First-principles data

[rev-vdW-DF2] wurtzite GaN: computed smallest direct gap = 1.801 eV [experiment: band gap 3.3 eV (wurtzite)]
[HSE06] orthorhombic Sc2InBN4 (space group Cmmm) (remark: doubtful: the step to a band edge, which was taken from another method's bands, may not hold here): computed smallest direct gap = 1.562 eV
[PBEsol] CuLuF4 (space group Cmmm), at 1 GPa: computed smallest direct gap = 0.282 eV
[HSE06] orthorhombic CaMgSi (space group Pnma), +2.4% uniaxial strain along [001] (remark: doubtful: the step to a band edge, which was taken from another method's bands, may not hold here): computed smallest direct gap = 0.491 eV [experiment: unstrained CaMgSi (Pnma): band gap 0.26 eV (photoemission)]
[PBE] trigonal TiO2 (space group P3121), -0.5% uniaxial strain along [0001]: computed smallest direct gap = 3.450 eV [experiment: unstrained TiO2 (anatase, I41/amd): smallest direct gap 3.5 eV]
[PBE] InGa2AlAs4 (space group Cm), +1.5% uniaxial strain along [001]: computed smallest direct gap = 0.526 eV
[HSE06] LaYO3 (space group P3m1), on the lattice of LaScO3: computed smallest direct gap = 6.082 eV
[HSEsol] orthorhombic BaSrZr2O6 (space group Pmm2), +1.5% biaxial strain in the (001) plane, other dimensions held: computed smallest direct gap = 4.931 eV
[HSE06] In2AlGaAs4 (space group P3m1), at 1.5 GPa: computed smallest direct gap = 0.952 eV
[PBE0] tetragonal BaSrTi2O6 (space group P4/mmm): computed smallest direct gap = 4.154 eV [experiment: BaSrTi2O6 (alloy, Pm-3m): smallest direct gap 3.96 eV (film, optical transmittance)]
[WC] cubic perovskite RbGeI3: computed smallest direct gap = 0.308 eV
[HSEsol] trigonal In3BN4 (space group P3m1): computed smallest direct gap = 0.963 eV
[LAK] SnBiSbTe4, atomically thin sheet: computed smallest direct gap = 0.928 eV
[HSE06] tetragonal Hf2ZrSiO8 (space group I-4m2), +0.75% biaxial strain in the (001) plane: computed smallest direct gap = 6.027 eV
[GFN1-xTB (tight binding)] MoW3S8 (space group Imm2), -0.8% biaxial strain in the (001) plane: computed smallest direct gap = 1.653 eV [experiment: Mo0.25W0.75S2 (alloy, P63/mmc): band gap 2.27 eV (1 layer, 300 K, scanning tunnelling spectroscopy)]
[rVV10] monoclinic Sn4SOSeTe (space group Pm): computed smallest direct gap = 0.791 eV